DFT results

PdPt3SiGe3 (Pm, no. 6) / GGA-PBE / volume 16.6 Å³ per atom
zinc-blende InSb (F-43m), +1.2% uniaxial strain along [111] / rev-vdW-DF2 / energy relative to the unstrained cell 0.923 meV/atom / uniaxial stress, positive in tension 0.694 GPa
Y2InN3 (Immm, no. 71) / GGA-PBEsol (remark: without LO-TO splitting) / highest zone-center phonon frequency 511 cm⁻¹
zinc-blende CdSe (F-43m) / PET-OMAD-S (machine-learned potential) / volume 28.1 Å³ per atom [experiment: CdSe (P63mc): volume = 28.05 Å³/atom (diffraction)]
Sb2S3 (R-3m, no. 166), +1.5% biaxial strain in the (0001) plane / PW91 / calculated smallest direct gap 0.151 eV [experiment: unstrained Sb2S3 (Pnma): smallest direct gap = 1.72 eV (single crystal, optical absorption)]
Ga2B2N3Sb (Pmm2) / PBE+D3(BJ) / formation energy -0.18 eV per atom
La2ZnTiO6 (R-3), -1% biaxial strain in the (0001) plane / DFT-LDA (remark: doubtful) / hole mass (harmonic mean over directions) 0.859 m_e
TaWMo2P4 (Pmm2, no. 25) / revPBE / calculated band gap 0.00 eV